First-principles data

Formula	Space group	Case	Functional	Remark	Result	observed
PSn2	I4_1/amd	-	PBE+D3(BJ)	-	heat of formation 0.0 eV per atom	-
beta-quartz O2Si	-	-2% biaxial strain in the (0001) plane	PBE+D3(BJ)	-	average volume per atom 14 Å^3/atom	unstrained O2Si (P6222): volume = 13.23 Å³/atom (diffraction)
Pt2Se3Te	P3m1	-	DFT-LDA	-	density of states within about 0.2 eV of the Fermi energy 0.523 states/eV per atom	-
Co8NbTa2Ti	R3m	-	RPBE	doubtful: it includes the strain energy of another functional's geometry	heat of formation -0.1 eV per atom	-
O2S3SeTiZr	-	atomically thin sheet, +1% biaxial strain in its plane	DFT-LDA	-	CBM effective mass 0.58 mₑ	-
O6Sc3Y	R3	+1.5% biaxial strain in the (11-20) plane	GGA-PBE	-	lattice parameter c 14.70 Å; calculated density 4.170 g/cm3; average nearest-neighbour interatomic distance 2.095 Å; shortest O nearest-neighbour distance 2.064 Å; first-shell O bond distance (max.) 2.403 Å; lattice strain Δd/d0 of the (11-20) planes -1.243 %	-
InScZnO4	R3m	-	GGA-PBEsol	-	heat of formation -2.3 eV per atom	-
MoO9W2	P-3m1	-	GGA-PBEsol	-	average volume per atom 14 Å^3/atom	-
hcp Cd	P63/mmc	-3% biaxial strain in the (0001) plane	GGA-PBEsol	-	lattice parameter a 2.838 Å; average nearest-neighbour interatomic distance 2.838 Å; shortest Cd nearest-neighbour distance 2.838 Å	unstrained Cd (hcp, P63/mmc): a = 2.97 Å
CoFePt6	I4/mmm	-	GGA-PBE	-	density of states within about 0.4 eV of the Fermi energy 1.151 states/eV per atom; largest on-site spin moment 3.219 μ_B	-
KLaZr2O6	Amm2	-	GGA-PBE	-	average volume per atom 15 Å^3/atom	-
B6P	R-3m	at 6 GPa	GGA-PBE	-	lattice parameter a 5.938 Å; lattice parameter c 11.71 Å; calculated density 2.669 g/cm3; average nearest-neighbour interatomic distance 1.750 Å; shortest B nearest-neighbour distance 1.718 Å; first-shell B bond distance (max.) 1.897 Å	B6P (rhombohedral, R-3m) at ambient pressure: density = 2.6 g/cm³; B6P (boron carbide type, R-3m) at ambient pressure: a = 5.984, c = 11.85 Å (300 K, X-ray diffraction)
Co2OS	R-3m	no spin	r2SCAN meta-GGA	doubtful: it includes the strain energy of another functional's geometry	relative energy (reference: run with ferromagnetic initial moments) 216.4 meV per Co atom	-
pyrite-type AlHO2	-	-	PET-OMat-S+D3(BJ) (machine-learned potential)	-	average volume per atom 7 Å^3/atom	AlHO2 (Pnma): volume = 7.38 Å³/atom (diffraction)
Ba2AuGaO4	P4/mmm	-	SevenNet-0 (machine-learned potential)	-	average volume per atom 17 Å^3/atom	-
Cu3PSb	Pmm2	-	WC	doubtful: it includes the strain energy of another functional's geometry	heat of formation 0.1 eV per atom	-
Ge2N8PbSi3	Pm	-	GGA-PBEsol	-	average distance from the Pb site to its 4 nearest neighbors 2.100 Å	-
AsBInP	P3m1	-0.8% biaxial strain in the (10-10) plane	GGA-PBEsol	-	lattice parameter c 6.342 Å; calculated density 5.092 g/cm3; average nearest-neighbour interatomic distance 2.139 Å; shortest In nearest-neighbour distance 2.439 Å; first-shell In bond distance (max.) 2.586 Å; lattice strain Δd/d0 of the (10-10) planes 0.594 %	-
WMoSe4	P-6m2	+2.4% biaxial strain in the (0001) plane	GLLB-SC	-	hole effective mass (harmonic mean over directions) 0.794 mₑ	-
Al2LaO6Y	Imm2	-	GGA-PBEsol	doubtful	hole effective mass (harmonic mean over directions) 1.020 mₑ	-
Al3AsPSb	P3m1	-	MS2	-	CBM effective mass 0.35 mₑ	-
CdNiS2	Fd-3m	-	HSE06 hybrid DFT	-	calculated bandgap energy 0.0 eV	-
MnFePd6	P4/mmm	+1.5% biaxial strain in the (001) plane	RPBE	-	magnetization M 1.1 μB/atom	-
O4TaTi	Cmc2_1	-	SevenNet-0 (machine-learned potential)	-	heat of formation -2.8 eV per atom	-